First-principles data

Within r²SCAN, AlV4S8 (F-43m) is found to have a net moment of 0.38 μB/atom.

Nd3Ni13B2 (P6/mmm) was studied in PBE+D3 (remark: in its own antiferromagnetic order; 4f moments left out), where its net moment equals 0.00 μB/atom. Experimentally, Nd3Ni13B2 (phase not stated) has a saturation moment per atom of 0.381 μB (4.2 K, at 9 T).

La4FeSb2Se10 (Pbcm) was studied in HSE (remark: in its own antiferromagnetic order), where its net moment equals 0.00 μB/atom.

triiron phosphide (Fe3P) (I-4) was studied in BLYP, where its net moment equals 1.48 μB/atom. Experimentally, it has a saturation moment per atom of 1.38 μB.

cubic elpasolite Cs2KMnF6 was studied in HSE06+D3, where its net moment equals 0.40 μB/atom.

Within vdW-DF-cx, spinel iron(II) orthogermanate is found to have a net moment of 1.14 μB/atom.

TiNiSb (F-43m) was studied in BLYP, where its net moment equals 0.00 μB/atom.

L21 Co2VGa was studied in r²SCANh, where its net moment equals 0.50 μB/atom. As measured, it has a saturation moment per atom of 0.48 μB.

Within optB88-vdW, spinel cadmium dichromium tetraoxide (remark: in its own antiferromagnetic order) is found to have a net moment of 0.00 μB/atom.

Within HSEsol, perovskite europium titanium oxide (Pm-3m) (remark: in its own antiferromagnetic order) is found to have a net moment of 0.00 μB/atom. Experimentally, EuTiO3 (perovskite, slightly tetragonal at low temperature, I4/mcm) has a saturation moment per atom of 1.346 μB (powder, SQUID magnetometry).

Within RPBE, FeGe2 (I4/mcm) (remark: in its own antiferromagnetic order) is found to have a net moment of 0.00 μB/atom.

Within BLYP, orthorhombic Ruddlesden–Popper La-4310 (Cmce) (remark: in its own antiferromagnetic order) is found to have a net moment of 0.00 μB/atom.